With AM05, we obtain for La3SnO (Pm-3m) (-0.8% biaxial strain in the (001) plane) a computed band gap of 0.0 eV. Calculations on L10 VPt (+1.5% biaxial strain parallel to (100)) with GGA-PBEsol yield a density of states within about 0.2 eV of the Fermi level of 0.718 states/eV per atom, a mean Fermi velocity of 4.492 10⁵ m/s, an energy relative to the unstrained cell of 11.47 meV/atom and a mean in-plane stress, positive in tension of 8.880 GPa. Calculations on Rb2ThCl4IBr (Cm) with r²SCAN (remark: doubtful) yield an electron effective mass of 9.08 electron masses. With GGA-PBEsol, we obtain for Mg2AuAlTe4 (I-42m) a hole mass (harmonic mean over directions) of 0.316 m_e, a shear modulus (Hill average) of 14.37 GPa, a Young's modulus (Hill average) of 38.95 GPa, an elastic constant C11 of 56.98 GPa and an elastic constant C12 of 39.64 GPa. Calculations on GaAl2P3 (P3m1) with vdW-DF-cx yield a computed band gap of 1.5 eV. Calculations on CuNi4AlP (P4/mmm) with SevenNet-0 (machine-learned potential) yield a shear modulus (Hill average) of 46.25 GPa, a Young's modulus (Hill average) of 127.3 GPa, an elastic constant C11 of 219.0 GPa, an elastic constant C12 of 162.6 GPa, an elastic constant C13 of 141.6 GPa and an elastic constant C33 of 222.1 GPa. With MACE-MPA-0 (machine-learned potential), we obtain for Ta2NbWC2 (P3m1) a formation energy of -0.4 eV per atom. Calculations on TiCu2Al3 (Pm) with LDA yield a formation energy of -0.3 eV per atom. Calculations on FeNi2Te4 (C2/m) with GGA-PBEsol yield a volume of 19 Å³ per atom. With r²SCAN, we obtain for D022 TiAl3 a lowest optical phonon at the zone centre (negative if imaginary) of 206.0 cm⁻¹. Calculations on MgSn2 (R-3m) with r²SCAN yield a density of states within about 0.2 eV of the Fermi level of 0.289 states/eV per atom, a mean Fermi velocity of 8.130 10⁵ m/s, a shear modulus (Hill average) of 19.38 GPa, a Young's modulus (Hill average) of 50.29 GPa, an elastic constant C11 of 68.45 GPa and an elastic constant C12 of 25.39 GPa. With PBEsol+D3, we obtain for kesterite Cu2CdGeSe4 a volume of 22 Å³ per atom. Calculations on ordered Sr3As1.5P0.5 (Cm) with PET-MAD-S 1.6 (machine-learned potential) (remark: doubtful: it relaxed to a cell whose proportions differ from the given one's by over 8%) yield a volume of 33 Å³ per atom. Calculations on BaLaCu2Zn2 (P-3m1) with GGA-PBEsol yield a density of states within about 0.2 eV of the Fermi level of 0.666 states/eV per atom, a shear modulus (Hill average) of 12.85 GPa, a Young's modulus (Hill average) of 35.46 GPa, an elastic constant C11 of 74.12 GPa, an elastic constant C12 of 47.44 GPa and an elastic constant C13 of 42.50 GPa. Calculations on ScNiSi (P-62m) (at the lattice parameters of ScNiAl) with HSE12s yield a computed band gap of 0.0 eV. With PBEsol+D3(BJ), we obtain for Cu2ZnSnS4 (I-4) (+2.4% biaxial strain in the (001) plane, other dimensions held) an energy relative to the unstrained cell of 12.30 meV/atom and a mean in-plane stress, positive in tension of 4.166 GPa. With HSE, we obtain for ordered In0.5Al0.5P (Pmmn) a formation energy of -0.2 eV per atom. With optB86b-vdW, we obtain for VCuNi (P-6m2) (at the lattice parameters of VPtNi) (remark: doubtful) a magnetic moment of 0.0 μB per atom. With r²SCAN+SOC, we obtain for wolframite InTaO4 (+0.5% uniaxial strain parallel to [010]) a volume of 12 Å³ per atom. Experiment gives unstrained InTaO4 (P2/c) a volume of 11.98 Å³/atom (diffraction). With HSE, we obtain for WP2 (C2/m) (-1.5% uniaxial strain parallel to [100]) a volume of 14 Å³ per atom. Measurements on unstrained WP2 (C2/m) find a volume of 14.60 Å³/atom (diffraction). Calculations on Cs2NiF5 (P4/mmm) (-2.4% uniaxial strain parallel to [001]) with GGA-PBEsol yield a volume of 20 Å³ per atom. Calculations on ordered Mg0.5Cd0.25Zn0.25S (R3m) with r²SCAN+SOC (remark: doubtful: it includes the strain energy of another functional's geometry) yield a formation energy of -1.2 eV per atom. Calculations on CrSi2 (Fddd) with GAM yield a lowest optical phonon at the zone centre (negative if imaginary) of 208.8 cm⁻¹. Calculations on ordered Mg0.8Zn0.2Se (I4/m) with EV93 yield a computed band gap of 1.3 eV. With GGA-PBEsol, we obtain for CdHgZn4S4Se2 (Cm) (remark: doubtful) a hole mass (harmonic mean over directions) of 0.262 m_e. With GGA-PBEsol, we obtain for BaAuZnIn (R3m) a volume of 27 Å³ per atom. With r²SCAN, we obtain for ReCu4In (F-43m) (remark: without LO-TO splitting) a highest zone-center phonon of 358 cm⁻¹. Calculations on Sc2NiP (Amm2) with r²SCAN yield a density of 4.465 g/cm³, a mean distance to the nearest neighbour of 2.532 Å, a lattice constant a of 3.755 Å, a lattice constant b of 3.654 Å, a lattice constant c of 9.735 Å and a mean distance from the P site to its 9 nearest neighbours of 2.653 Å. Calculations on Al3InO4Cl4 (Fmm2) with HSE06+D3(BJ) yield an electron effective mass of 0.45 electron masses. Calculations on ZrV2S3Se3 (P3m1) with r²SCAN+D3(BJ)+SOC yield a computed band gap of 0.0 eV. With SevenNet-0 (machine-learned potential), we obtain for Ag2NiAl3 (P4/mmm) (remark: doubtful: it relaxed to a cell whose proportions differ from the given one's by over 8%; without LO-TO splitting) a highest zone-center phonon of 318 cm⁻¹. Calculations on trigonal Li2ZrF6 with HSE yield a computed smallest direct gap of 9.138 eV.